Computed values

Crystal & Space group & Case & Method & Result & measured \\
\hline
SnMg₂SeI₄ & Cmcm, #63 & - & r²SCAN & E_form -0.94 eV/atom & - \\
In3AlN4H2Cl2 & P21/m & - & HSE06+D3 & magnetic moment 0.00 μ_B/atom & - \\
V₂CuK₂O₈ & P4bm, #100 & - & r2SCAN+U & mass density 2.98 g/cc; ΔE vs. competing phases 128 meV per atom & - \\
Ti3Os2SnO & Fd-3m & (311) surface & r²SCAN & surface formation energy 1.88 J/m^2 & - \\
InTa4Se8 & R3m & - & r²SCAN & mass density 8.22 g/cc; ΔE vs. competing phases 10 meV per atom; cohesive energy per atom 5.05 eV/atom & - \\
CuAu-ordered CuInTe2 & P-4m2 & - & r2SCAN+rVV10 & atomic volume 29.8 Å3/atom & CuInTe2 (I-42d): volume = 29.33 Å³/atom (diffraction) \\
AlInO₃ & R-3, #148 & Hᵢ defect & the study of a defect in DD-RSH-CAM (with r2SCAN's lattice and size correction) & EC − ED of interstitial hydrogen (DD-RSH-CAM) 0.21 eV; EA − E_VBM of the defect (DD-RSH-CAM) 5.51 eV; distance of the deepest charge transition level from the closer band edge, calculated with DD-RSH-CAM 0.21 eV; H⁺ interstitial formation energy for EF at the top of the valence band (DD-RSH-CAM, chemical potential set by H₂ gas) -3.11 eV & - \\
CuMg2InSe4 & Cm & - & HSE & calculated bandgap 1.03 eV & - \\
Mg₆Sb₂Te₃ & I-4m2, #119 & - & HSE & calculated bandgap 2.06 eV & - \\
Na₅O₃H & Cmc2₁, #36 & - & r2SCAN+rVV10 & calculated bandgap 2.64 eV & - \\
ZnCa₃O & Pm-3m, #221 & - & r²SCAN & magnetic moment 0.00 μ_B/atom & - \\
TaTi₃N₂ & Cmcm, #63 & - & r²SCAN & E_form -1.33 eV/atom & - \\